DFT results

Formula; Symmetry; Case; Theory; Remark; Result; lab value
ZrSSe; Pmn21; neutral S vacancy (site 2 of 2), 24-atom cell; HSE06+D3(BJ); doubtful: the moment doesn't fit the electron count, so bands are partly filled on this k-mesh; "calculated widest gap near the Fermi level 0.421 eV; calculated gap between filled and empty levels 0.000 eV; net spin moment of the cell 1.5 μB; largest spin moment on one atom 0.199 μB"; ZrSSe (P-3m1): band gap = 1.46 eV (single crystal, n-type, approximate)
Sr3Al2P4; C2/c; Ti substituting for Al, 25% Ti; DD-r²SCANH; doubtful; calculated widest gap near the Fermi level 1.128 eV; -
Ge2PtSe2Te2; -; two-dimensional crystal; HSE06; -; "calculated widest gap near the Fermi level 1.303 eV; calculated gap between filled and empty levels 1.303 eV"; -
Hf2SnS4Se2; P-3m1; Te substituting for Se, 1 in 8; r²SCAN+D3(BJ)-ATM; -; "calculated widest gap near the Fermi level 0.422 eV; calculated gap between filled and empty levels 0.422 eV"; -
Na4MgSi2Se6; C2; neutral Cu interstitial, 26-atom cell; PBEsol; -; "calculated widest gap near the Fermi level 2.005 eV; calculated gap between filled and empty levels 0.000 eV"; undoped Na4MgSi2Se6 (C2): band gap = 2.85 eV (UV-vis-NIR diffuse reflectance)
InGa5P6; No. 3; neutral antisite In on the Ga sublattice (site 2 of 3), 24-atom supercell; HSE06; -; "calculated widest gap near the Fermi level 2.244 eV; calculated gap between filled and empty levels 2.244 eV"; -
In3Ga2As2Sb3; No. 22; Zn substitutional on In (next to 4 As), on 1 of 9 sublattice sites; HSE06; -; "calculated widest gap near the Fermi level 0.242 eV; calculated gap between filled and empty levels 0.000 eV"; -
In4Ga2P5As; No. 6; neutral missing P atom (site 5 of 5), 24-atom supercell; HSE06; -; "calculated widest gap near the Fermi level 0.533 eV; calculated gap between filled and empty levels 0.000 eV"; -
In7Te10; No. 155; Cu substitutional on In (site 3 of 3), on 1 of 14 sublattice sites; HSE06; -; "calculated widest gap near the Fermi level 1.737 eV; calculated gap between filled and empty levels 1.737 eV"; -
NiRhF6; No. 148; O substitutional on F, 16.7% O substitution; HSE06; doubtful: the run may have ended in a false, metastable or unconverged electronic or spin state; "calculated widest gap near the Fermi level 2.396 eV; calculated gap between filled and empty levels 2.396 eV; net spin moment of the cell 2 μB"; -
Al7P2As3Sb2; R3m; -; DSH; -; "calculated widest gap near the Fermi level 1.035 eV; calculated gap between filled and empty levels 1.035 eV"; -
aluminate sodalite Sr4Al6O12S; -; Sn substitutional on Al, on 1 of 12 sublattice sites; RS-DDH; -; "calculated widest gap near the Fermi level 2.886 eV; calculated gap between filled and empty levels 2.195 eV; net spin moment of the cell 1 μB; largest spin moment on one atom 0.121 μB"; -
CaTi2O4-type MgCr2O4; -; neutral missing O atom (next to 4 Cr), 42-atom supercell; r²SCAN+rVV10; not the ground state; "calculated widest gap near the Fermi level 0.984 eV; calculated gap between filled and empty levels 0.984 eV"; MgCr2O4 (Fd-3m): optical gap = 1.95 eV (nanostructure, diffuse reflectance)
Na2Mn3Cl8; No. 166; F substitutional on Cl (3-fold site), on 1 of 16 sublattice sites; HSE06; -; "calculated widest gap near the Fermi level 4.726 eV; calculated gap between filled and empty levels 4.726 eV; net spin moment of the cell 30 μB; largest spin moment on one atom 4.586 μB"; -
KGaCr2O8; No. 12; neutral missing Cr atom, 36-atom supercell; HSE06; -; "calculated widest gap near the Fermi level 3.017 eV; calculated gap between filled and empty levels 3.017 eV; net spin moment of the cell 2 μB; largest spin moment on one atom 0.837 μB"; -
CaPbHf2O6; No. 44; Ag substitutional on Ca, on 1 of 4 sublattice sites; HSE06; -; "calculated widest gap near the Fermi level 4.011 eV; calculated gap between filled and empty levels 0.100 eV; largest spin moment on one atom 0.128 μB"; -
NaLiPo; No. 129; neutral missing Po atom, 24-atom supercell; HISS; -; "calculated widest gap near the Fermi level 0.820 eV; calculated gap between filled and empty levels 0.530 eV"; -
CaNiPt3O8; No. 166; -; r²SCANh; -; "calculated widest gap near the Fermi level 3.167 eV; calculated gap between filled and empty levels 3.167 eV; largest spin moment on one atom 1.748 μB"; -
In4As3Sb; No. 1; -; HSE06; -; "calculated widest gap near the Fermi level 0.249 eV; calculated gap between filled and empty levels 0.249 eV"; -
Gd3CuSnS7; P63; neutral S vacancy (site 3 of 3), 24-atom cell; HSE06; -; "calculated widest gap near the Fermi level 1.243 eV; calculated gap between filled and empty levels 1.095 eV; net spin moment of the cell 42 μB; largest spin moment on one atom 6.878 μB"; -
YPb2SbO6; No. 12; Sc substitutional on Y, on 1 of 4 sublattice sites; LDA; -; "calculated widest gap near the Fermi level 2.246 eV; calculated gap between filled and empty levels 2.246 eV"; -
Ge2Si5; No. 119; Sn substitutional on Ge (site 2 of 2), 12.5% Sn substitution; HSE06; -; "calculated widest gap near the Fermi level 0.853 eV; calculated gap between filled and empty levels 0.853 eV"; -
CaAl2Te4; No. 66; Se substitutional on Te (site 2 of 2), on 1 of 16 sublattice sites; HSE06; -; "calculated widest gap near the Fermi level 2.172 eV; calculated gap between filled and empty levels 2.172 eV"; -
CdAl2SnO6; No. 146; neutral missing Cd atom, 40-atom supercell; HSE06; -; "calculated widest gap near the Fermi level 2.867 eV; calculated gap between filled and empty levels 0.233 eV; net spin moment of the cell 2 μB; largest spin moment on one atom 0.428 μB"; -
MgZn2Te3; No. 119; neutral antisite Mg on the Zn sublattice, 30-atom supercell; DD-RSH-CAM; -; "calculated widest gap near the Fermi level 2.930 eV; calculated gap between filled and empty levels 2.930 eV"; -
Ge8SSe2Te5; No. 1; -; r²SCAN; -; "calculated widest gap near the Fermi level 0.443 eV; calculated gap between filled and empty levels 0.443 eV"; -
1T-TiS2; No. 164; Rh substitutional on Ti, on 1 of 9 sublattice sites; HSE06+D3(BJ); -; "calculated widest gap near the Fermi level 0.661 eV; calculated gap between filled and empty levels 0.000 eV"; TiS2 (P-3m1): band gap = 0.3 eV (give or take 0.1, an indirect gap, at an unstated temperature, by angle-resolved photoemission, on a nearly stoichiometric sample)
rhombohedral graphite (C); -; S at a substitutional site, on 1 of 50 sublattice sites; LDA; -; "calculated widest gap near the Fermi level 0.310 eV; calculated gap between filled and empty levels 0.310 eV"; undoped C (diamond, Fd-3m): band gap = 5.5 eV
HfSn4SSe9; -; Al substituting for Sn (site 2 of 4) in a sheet, 25% Al; r²SCAN; -; "calculated widest gap near the Fermi level 0.399 eV; calculated gap between filled and empty levels 0.000 eV"; -
Lu2TaNbO8; P2; -; r²SCAN; -; "calculated widest gap near the Fermi level 4.017 eV; calculated gap between filled and empty levels 4.017 eV"; -
CdSnPAs; No. 24; Si substitutional on As, on 1 of 10 sublattice sites; HSE06; -; "calculated widest gap near the Fermi level 0.666 eV; calculated gap between filled and empty levels 0.000 eV"; -
Na2ThP2; P-3m1; As substituting for P, 1 in 18; r²SCANh; -; "calculated widest gap near the Fermi level 2.171 eV; calculated gap between filled and empty levels 2.171 eV"; -